DFT results

compound; symmetry; system; functional; remark; result; experimental value
Al1 B2 Ga2 P5; R3m, no. 160; -; PBEsol; -; lowest optical phonon frequency at Γ (imaginary shown as negative) 62.43 cm-1; -
Cu2 S3 Si1; Cmc2_1, no. 36; -; HSE06; -; lowest optical phonon frequency at Γ (imaginary shown as negative) 64.99 cm-1; -
Ge1 Hf1 O8 Ti2; C2/m, no. 12; -; PBEsol; -; lowest optical phonon frequency at Γ (imaginary shown as negative) -135.0 cm-1; -
Mn1 Ni5; P4/mmm, no. 123; -; r2SCAN; not the ground state; lowest optical phonon frequency at Γ (imaginary shown as negative) 110.6 cm-1; -
ZnNiP; P4/nmm; -; PET-OMat-S (machine-learned potential); -; lowest optical phonon frequency at Γ (imaginary shown as negative) 90.49 cm-1; -
tin(IV) oxide (SnO2); Pnma, no. 62; keeping the TiO2 lattice; PBEsol; -; "lowest optical phonon frequency at Γ (imaginary shown as negative) 78.20 cm-1; ⟨ε∞⟩ 4.197; directionally averaged long-wavelength refractive index 2.049"; unstrained SnO2 (rutile, P42/mnm): electronic permittivity 4, refractive index 2.006
Bi1 N1 Y2; P4/nmm, no. 129; under biaxial strain of +2% in the (110) plane, other dimensions fixed; PET-OMAD-S (machine-learned potential); -; lowest optical phonon frequency at Γ (imaginary shown as negative) 47.57 cm-1; -
Ca2 O1 Sc6; Fm-3m, no. 225; -; HSEsol; -; lowest optical phonon frequency at Γ (imaginary shown as negative) 75.37 cm-1; -
B82-Zr2Al; P63/mmc; -; PET-MAD-S 1.6 (machine-learned potential); -; lowest optical phonon frequency at Γ (imaginary shown as negative) 98.07 cm-1; -
Al2 N4 Sc1 Y1; C2/m, no. 12; -; r2SCAN+D3(BJ)-ATM; -; "lowest optical phonon frequency at Γ (imaginary shown as negative) 191.4 cm-1; ⟨ε∞⟩ 7.157; directionally averaged long-wavelength refractive index 2.675"; -
In2 Mg1 S3 Se1; P1, no. 1; +1.2% [100] uniaxial strain; r2SCAN; -; "lowest optical phonon frequency at Γ (imaginary shown as negative) 78.28 cm-1; ⟨ε∞⟩ 5.077; directionally averaged long-wavelength refractive index 2.253"; -
As4 In8 P3 Sb1; Pm, no. 6; -; PBEsol; -; lowest optical phonon frequency at Γ (imaginary shown as negative) 31.23 cm-1; -
Cr1 Cu2 S4; I-42m, no. 121; -; LDA; -; lowest optical phonon frequency at Γ (imaginary shown as negative) 91.25 cm-1; -
CaIrO3-type magnesium metasilicate; -; under +3.38% shear between [010] and [100]; HSE06; -; lowest optical phonon frequency at Γ (imaginary shown as negative) 197.7 cm-1; -
Cd3 Mg1 S2 Se2; R3m, no. 160; -2% (0001) biaxial strain; PET-OMat-S (machine-learned potential); -; lowest optical phonon frequency at Γ (imaginary shown as negative) 50.44 cm-1; -
Mg3 Nb2 O8; C2/m, no. 12; -; MACE-MPA-0 (machine-learned potential); -; lowest optical phonon frequency at Γ (imaginary shown as negative) 114.5 cm-1; -
2H-molybdenum(IV) telluride; P6_3/mmc, no. 194; -; r2SCAN+rVV10; -; "lowest optical phonon frequency at Γ (imaginary shown as negative) 23.61 cm-1; average κL at 300 K 18.73 W/m-K; basal-plane (⊥ c) lattice thermal conductivity at T = 300 K 26.86 W/m-K; lattice thermal conductivity (κxx + κyy + κzz)/3 at 300 K with one isotope per element 20.01 W/m-K"; thermal conductivity 19 W/(m K) (single crystal, in the basal plane, 300 K, beam-offset TDTR)
ordered Zr0.5Ti0.5Zn2; F-43m, no. 216; under biaxial strain of +2.25% in the (001) plane, other dimensions fixed; PBEsol; -; lowest optical phonon frequency at Γ (imaginary shown as negative) 93.59 cm-1; -
Ba4 Cu1 Pt2 Sb4 Zn1; Imm2, no. 44; -1% [001] uniaxial strain; PET-OMat-S (machine-learned potential); -; lowest optical phonon frequency at Γ (imaginary shown as negative) -48.47 cm-1; -
Cd3 Se1 Te5 Zn3; P3m1, no. 156; P = 1.5 GPa; MACE-MPA-0 (machine-learned potential); -; lowest optical phonon frequency at Γ (imaginary shown as negative) 18.15 cm-1; -
Ni1 Si1 V2; P4/mmm, no. 123; -; PBEsol; -; lowest optical phonon frequency at Γ (imaginary shown as negative) 171.5 cm-1; -
Cd1 Na2 S1 Te1; P3m1, no. 156; under +2.25% shear between [1-100] and [0001]; SOGGA; -; lowest optical phonon frequency at Γ (imaginary shown as negative) 79.03 cm-1; -
Ga3 Ge2 Ru1 Sc3; P-62m, no. 189; -; PBEsol; -; "lowest optical phonon frequency at Γ (imaginary shown as negative) 109.6 cm-1; phonon contribution to the basal-plane electrical resistivity at 300 K 56.79 μΩ-cm; phonon resistivity ρph parallel to c at T = 300 K 36.28 μΩ-cm; electron-phonon coupling parameter 0.239; electron mean free path at 300 K 7.161 nm"; -
S4 Sn1 Zn2; I-4, no. 82; -; r2SCAN; -; "lowest optical phonon frequency at Γ (imaginary shown as negative) 94.31 cm-1; ⟨ε∞⟩ 5.716; directionally averaged long-wavelength refractive index 2.391"; -
Fe3Rh4Ge; P4/mmm; at 8 GPa; r2SCAN; -; lowest optical phonon frequency at Γ (imaginary shown as negative) 103.0 cm-1; -
Nb3Zn; Pm-3m; on the lattice of Zr3Zn; PBEsol; -; lowest optical phonon frequency at Γ (imaginary shown as negative) 127.5 cm-1; -
chromium diboride (CrB2); R-3m, no. 166; -; PET-OMat-S (machine-learned potential); -; lowest optical phonon frequency at Γ (imaginary shown as negative) 259.5 cm-1; -
Ba3 In2 O6; I4/mmm, no. 139; under biaxial strain of +2% in the (110) plane, other dimensions fixed; r2SCAN; -; "lowest optical phonon frequency at Γ (imaginary shown as negative) 50.50 cm-1; ⟨ε∞⟩ 4.255; directionally averaged long-wavelength refractive index 2.063"; -
Y2AuZnSi2; P-6m2; -; PBEsol; -; lowest optical phonon frequency at Γ (imaginary shown as negative) 71.17 cm-1; -
ZrIrZnIn; F-43m; +2% uniaxial strain along [110]; r2SCAN; -; lowest optical phonon frequency at Γ (imaginary shown as negative) 95.59 cm-1; -
Ag2 B1 Sc1 Se4; I-4, no. 82; -; MACE-MPA-0 (machine-learned potential); -; lowest optical phonon frequency at Γ (imaginary shown as negative) 26.23 cm-1; -
Y2ScInN4; P4/mmm; -; optB86b-vdW; -; lowest optical phonon frequency at Γ (imaginary shown as negative) -144.7 cm-1; -